DFT results

Within r2SCAN meta-GGA, YMn2Ge2 in Fmmm is found to have a calculated energy gap of 0.00 eV. Within PET-MAD-S 1.6 (machine-learned potential), intermetallic Ca4ZrPd5 in No. 123 is found to have a shear modulus (VRH average) of 26.37 GPa, a Young's modulus (Voigt–Reuss–Hill average) of 70.15 GPa, a stiffness matrix element C11 of 103.1 GPa, a stiffness matrix element C12 of 62.96 GPa, a stiffness matrix element C13 of 46.88 GPa and a stiffness matrix element C33 of 101.8 GPa. intermetallic NiAgIn4 in No. 123 was studied in DFT (PBEsol), where its density of states N(E) averaged over approximately EF ± 0.4 eV equals 0.404 states/eV per atom. Ca2Zn7Cu5Ge4 in Fmm2 was studied in N12, where its density of states N(E) averaged over approximately EF ± 0.4 eV equals 0.286 states/eV per atom. Within r2SCAN meta-GGA, a neutral Ga vacancy defect in strontium gallium arsenide Sr3Ga2As4 in No. 15 (36 atoms per supercell, pure elements as reference) is found to have a defect formation enthalpy ΔHf of 3.11 eV. Within r²SCAN+D3(BJ), Cs replacing Rb in rubidium zirconium bromide Rb2ZrBr6 in No. 87 (substituted fraction x = 1/8) is found to have a ΔE_sub of -0.23 eV. SiO2 in No. 1 was studied in WC, where its volume per atom equals 17.0 Å³/atom. As measured, it has a volume of 14.74 Å³/atom (diffraction). Within HSE06 hybrid DFT, a neutral interstitial Kr atom in intermetallic Au4In in No. 12 (30 atoms/cell) is found to have a density of states N(E) averaged over approximately EF ± 0.4 eV of 0.219 states/eV per atom. Within HSE06 hybrid DFT, HfTi3O8 in Cm is found to have a calculated widest gap in the density of states around EF of 3.817 eV and a calculated energy gap between occupied and unoccupied states of 3.817 eV. Within r2SCAN meta-GGA, Sc4SiGe3O14 in No. 1 is found to have an E_form of -2.95 eV atom⁻¹. Within r²SCAN+D3(BJ)-ATM+SOC, Zn replacing Cu in lanthanum copper cadmium arsenide LaCuCdAs2 in No. 156 (substituted fraction x = 1/6) (remark: doubtful: it includes the strain energy of another functional's geometry) is found to have a ΔE_sub of 0.18 eV. Within DFT (PBEsol), intermetallic V7Mo2 in No. 12 is found to have a lowest ω_opt(Γ) (< 0 if imaginary) of 83.23 cm⁻¹. the scandium aluminum nitride Sc2AlN3 in No. 139 was studied in GW (G0W0 from HSE06), where its calculated energy gap equals 1.28 eV. A (110) slab of intermetallic LaNi3Zn2 in No. 63 (d_slab = 18.4 Å) was studied in MACE-MPA-0 (machine-learned potential), where its surface energy γ equals 1.12 J m-2. Ga5AlN3As3 in No. 157 was studied in PET-OMAD-S (machine-learned potential), where its shear modulus (VRH average) equals 32.27 GPa, its Young's modulus (Voigt–Reuss–Hill average) equals 86.99 GPa, its stiffness matrix element C11 equals 124.2 GPa, its stiffness matrix element C12 equals 78.53 GPa, its stiffness matrix element C13 equals 65.85 GPa and its stiffness matrix element C33 equals 199.3 GPa. V substituting for Cr (6-fold site) in Cr3AgO8 in P-1 (1 in 9) was studied in HSE06 hybrid DFT, where its a-axis lattice constant equals 5.101 Å, its b equals 5.103 Å, its length of lattice vector c equals 7.235 Å, its average distance from the dopant site to its 6 nearest neighbors equals 1.980 Å and its atomic volume change ΔΩ/Ω0 equals 0.881 %. Within DFT (PBEsol), the (100) surface of Ga2Al3P3Sb2 in Imm2 (8.1 Å film) is found to have a calculated energy gap of 0.98 eV. TaSn3Te4S2Se2 in No. 6 was studied in r²SCAN+rVV10, where its reflectance at 589 nm equals 35.62 %, its refractive index at 589 nm equals 3.252, its extinction coefficient at 589 nm equals 1.457, its refractive index at 193 nm equals 1.460 and its extinction coefficient at 193 nm equals 2.307. Within HSE06 hybrid DFT, a (110) slab of intermetallic Hf5MoRu4 in No. 123 (d_slab = 9.1 Å) is found to have an electron work function of 4.42 eV. Within r2SCAN meta-GGA, a neutral Al-on-P antisite (next to 4 Al) in GaAl5P2As4 in P3m1 (48-atom cell, from the pure elements) (remark: doubtful) is found to have a defect formation enthalpy ΔHf of 4.28 eV. Within WC, a (001) slab of intermetallic TaW3Mo8 in No. 71 (d_slab = 14.2 Å) is found to have an electron work function of 3.60 eV. Within DFT (PBEsol), intermetallic Ca8Mg3Zn3 in No. 38 is found to have a density of states N(E) averaged over approximately EF ± 0.4 eV of 0.750 states/eV per atom and an excess enthalpy over a mechanical mixture of I4/mmm Ca4Mg3 and I4/mmm Ca4Zn3 of -5.554 meV per atom. Within LAK, the hafnium tantalum germanide Hf2TaGe2 in No. 127 is found to have a density of states N(E) averaged over approximately EF ± 0.4 eV of 0.371 states/eV per atom. Within r2SCAN meta-GGA, a neutral Li vacancy defect in lithium thallium titanium chloride LiTl2TiCl6 in No. 148 (40 atoms/cell) is found to have a mean outward NN displacement Δr around the defect of 0.045 Å and a maximum host-atom displacement Δr_max of 0.180 Å. Cs replacing Rb (5-fold site) in Rb2SiS3 in No. 12 (substituted fraction x = 1/12) was studied in r2SCAN meta-GGA, where its ΔE_sub equals -0.08 eV. Mg replacing Ag in intermetallic NbAgIn2 in No. 123 (substituted fraction x = 1/8) was studied in r2SCAN meta-GGA, where its ΔE_sub equals -0.02 eV. Ba4SrCa3Te8 in R-3m was studied in vdW-DF (remark: doubtful: it includes the strain energy of another functional's geometry), where its excess enthalpy over a mechanical mixture of R-3m BaSrTe2 and R-3m BaCaTe2 equals 3.669 meV per atom. the lanthanum tin oxide LaSnO in No. 129 was studied in HSEsol, where its density of states N(E) averaged over approximately EF ± 0.2 eV equals 0.197 states/eV per atom. Within AM05, a (100) slab of intermetallic TiPtAu in No. 129 (d_slab = 10.1 Å) (remark: doubtful: it includes the strain energy of another functional's geometry) is found to have a surface energy γ of 2.47 J m-2. Within PET-MAD-S 1.6 (machine-learned potential), Pd substituting for Ir in RuIr2Si2 in P-3m1 (1 in 12) is found to have a ΔE_sub of -0.07 eV. Within AM05, MgCd3S2Se2 in No. 160 is found to have a direction-averaged hole mass mh (harmonic mean) of 0.317 m_0. The (001) surface of UPO4Cl in Cmcm (7.0 Å film) was studied in HSE06 hybrid DFT, where its conduction band minimum below the vacuum level equals 3.51 eV.